| formula | symmetry | case | theory | remark | result | measured |
|---|---|---|---|---|---|---|
| ZnGe2F6 | Pmn21 | - | r2SCAN+rVV10 | - | incompressibility 32 GPa | - |
| NiSi₃ | P2₁/m | - | r2SCAN+rVV10 | - | formation energy per atom -0.15 eV atom⁻¹ | - |
| RhIrPt(013) surface | Pmmn | - | r²SCAN | - | H₂O adsorption energy ΔE_ads in the molecular state from r2SCAN -0.62 eV | - |
| lutetium pyrogermanate | C2/m | - | r²SCAN | - | volume 13.6 Å^3/atom | Lu2Ge2O7 (P41212): volume = 12.43 Å³/atom (diffraction) |
| Na₂ZnZrSe₄ | Cm | - | r2SCAN+rVV10 | - | incompressibility 40 GPa | - |
| Hg₂Ta₂O₇ pyrochlore | - | - | r²SCAN | - | density 10.08 g/cm³; formation energy ΔE_cp relative to the most competing phases -24 meV per atom; crystal binding energy relative to isolated atoms 5.46 eV atom⁻¹ | - |
| Mn5Co8Ir2Si5 | I4/m | - | r²SCAN | - | volume 11.4 Å^3/atom | - |
| TiIrBe₂ | Fm3̄m | - | r²SCAN | - | incompressibility 202 GPa | - |
| CoSbS | Pca21 | - | r2SCAN+rVV10 | - | volume 16.4 Å^3/atom | CoSbS (Pmn21): volume = 17.15 Å³/atom (diffraction) |
| SnSi₂₃ | P3m1 | - | r²SCAN | - | volume 20.7 Å^3/atom | - |
| KIn2VN4 | P3121 | (10-11) surface | r²SCAN | may be polar | surface energy γ 1.12 J/m^2 | - |
| ordered Mg₀.₆₂₅Zn₀.₃₇₅O | I4/mmm | - | HSE | - | calculated energy gap 3.93 eV | - |
| Sc3Ti3N5 | C2/m | - | r²SCAN | - | formation energy per atom -1.92 eV atom⁻¹ | - |
| CaMgHf2N4 | P2/c | (011) surface | r²SCAN | - | surface energy γ 1.28 J/m^2 | - |
| ordered LaGa₀.₅Al₀.₅O₃ | R3̄ | - | TASK | - | excess of the minimum direct energy gap over E_g (DFT, TASK functional) 0.09 eV | - |
| Na₂Ba₄O₅ | P1̄ | - | HSE | - | calculated energy gap 4.15 eV | - |
| KBaHgS2F | Pmmn | - | HSE | - | calculated energy gap 2.18 eV | - |
| Sr₂₃BeZr₄O₃₂(001) surface | Cm | - | r²SCAN | - | surface energy γ 0.69 J/m^2 | - |
| Ni5AlP | P4/mmm | (112) surface, no spin | r²SCAN | - | surface energy γ 1.74 J/m^2 | - |
| AlPaBr₆Cl₂ | C2 | - | HSE | - | calculated smallest direct band-gap energy E_g,dir 3.28 eV | - |
| ordered Ba₂.₅Sr₀.₅MgSi₂O₈(310) surface | C2 | - | r²SCAN | - | surface energy γ 0.93 J/m^2 | - |
| LaY2AuO6 | P-1 | neutral O vacancy, O-rich | r²SCAN | - | ΔE_f 2.38 eV | - |
| CsIr4Al3Ge | P4/nmm | (001) surface | r2SCAN+rVV10 | - | surface energy γ 0.13 J/m^2 | - |
| chalcopyrite-type silver iron sulfide | - | - | HSE | - | calculated energy gap 1.88 eV | AgFeS2 (I-42d): band gap = 0.88 eV (nanostructure, optical measurements on nanowire ensembles) |
| Mg4HfSn4GeF30 | P1 | - | r²SCAN | - | volume 14.1 Å^3/atom | - |
| LiAg₂₄Sr₇F₄₈ | Cmm2 | - | r²SCAN | - | maximum local moment m_max 0.46 Bohr magnetons; J_s 0.01 T; energy of the lowest non-ferromagnetic order relative to the ferromagnetic state -4 meV per magnetic atom | - |
| ordered Cs₀.₅Rb₀.₅SnI₂Br | P2₁ | - | r2SCAN+rVV10 | - | shear modulus G 7 GPa; Young's modulus E 18 GPa | - |
| La6Cu16InAl6 | Fm-3m | - | r²SCAN | - | density 6.83 g/cm³; crystal binding energy relative to isolated atoms 4.07 eV atom⁻¹; DOS at the Fermi level 0.62 per eV per atom | - |
| ReGeSb | P4/nmm | (110) surface | GGA-PBEsol | perhaps lowered by a distortion | surface energy γ 0.80 J/m^2 | - |
| HfTiGe₂AsTe | P4/nmm | - | r2SCAN+rVV10 | - | volume 19.5 Å^3/atom | - |
| NiAu₃Al₈ | Pm3̄m | - | r²SCAN | - | formation energy per atom -0.49 eV atom⁻¹ | - |
| CsRh₁₆Al₁₂As₄ | P4/mmm | - | r²SCAN | - | magnetic moment 0.00 μ_B/atom | - |